* TiVSiGe (Pm): PET-MAD-S 1.6 (machine-learned potential) E_form -0.33 eV/atom
* Hf2W (Cmmm): PBE (remark: doubtful: it includes the strain energy of another functional's geometry) E_form 0.20 eV/atom
* Bi4SbO4Br (C2/m): PBE+D3(BJ) E_form -0.82 eV/atom
* LiCu6Cd (P4/mmm): AM05 (remark: doubtful: it relaxed to a cell whose proportions differ from the given one's by over 8%) E_form 0.06 eV/atom
* La2AlNiO6 (P4/mmm): PBEsol E_form -2.86 eV/atom
* Zr4CdGeC2 (P-6m2): r²SCAN+rVV10 (remark: doubtful: it includes the strain energy of another functional's geometry) E_form -0.81 eV/atom
* CuSe (P4/nmm): PET-OMAD-S (machine-learned potential) (remark: doubtful: it includes the strain energy of another functional's geometry) E_form -0.09 eV/atom [measured: CuSe (P63/mmc): formation enthalpy -39.6 kJ/mol (at 298 K, by calorimetry)]
* Ca2ZnGe3H2 (Pm): r2SCAN (remark: doubtful: it includes the strain energy of another functional's geometry) E_form -0.43 eV/atom
* YV2F11 (I4/mcm): PBE+U E_form -3.39 eV/atom
* GaAl6P7 (R3m): MACE-MPA-0+D3(BJ) (machine-learned potential) E_form -0.56 eV/atom
* TaRu2Ag (Fm-3m): MACE-MPA-0 (machine-learned potential) E_form 0.12 eV/atom
* Rb4TiPtBr12 (P-3m1): PBE (remark: doubtful: it includes the strain energy of another functional's geometry) E_form -1.30 eV/atom
* ZrTaSi2 (Pmc21): r2SCAN E_form -0.69 eV/atom
* Cr3Fe2Si3 (Ibam): PBE E_form -0.31 eV/atom
* Nb2S3Se (Pm): LDA (remark: doubtful: it includes the strain energy of another functional's geometry) E_form -1.12 eV/atom
* Ga4PAs3 (P-4m2): r2SCAN E_form -0.47 eV/atom